[GLLB-SC] AlAs3Ga2 (Imm2, no. 44), biaxially strained by +2% in the (001) plane: CBM effective mass = 0.07 m₀
[r2SCAN] CdHgSeTe (P4/mmm, no. 123) (remark: doubtful): average band velocity magnitude at EF = 6.981 10⁵ m/s
[HSE06+D3(BJ)-ATM] MoSSe3V (P3m1, no. 156), lattice parameters set to WMoSe3S values: maximum local spin moment = 1.138 μ_B
[PBEsol] α-ClCs: theoretical band gap = 5.23 eV; vs lab value: band gap = 8.3 eV (ClCs type, mostly low-temperature values)
[PBE0] CuGaO8W2 (P2, no. 3), uniaxial strain ∥ [001]: -3.6%: theoretical band gap = 2.27 eV
[PBEsol] rock-salt BrRb, uniaxial strain ∥ [001]: -2%: volume = 39.8 A^3/atom; vs lab value: unstrained BrRb (Fm-3m): volume = 40.65 Å³/atom (diffraction)
[PBEsol] CoFe (R-3m, no. 166): density of states N(E) averaged over approximately EF ± 0.2 eV = 1.297 states/eV per atom, average band velocity magnitude at EF = 2.671 10⁵ m/s, spin polarisation in the vicinity of the Fermi level = -32.18 %, maximum local spin moment = 2.376 μ_B, total energy with respect to the P21/m structure = 62.32 meV/atom; vs lab value: CoFe (Pm-3m): ordered moment = 2.8 μB (for Fe, ordered alloy, approximate, neutron diffraction and magnetization)
[PBEsol] In3N5Y2 (R-3m, no. 166): mass per unit volume = 7.435 g/cc, mean NN distance = 2.364 angstrom, unit cell dimension a = 3.385 angstrom, c-axis length = 39.99 angstrom, average distance from the In site to its 6 nearest neighbors = 2.362 angstrom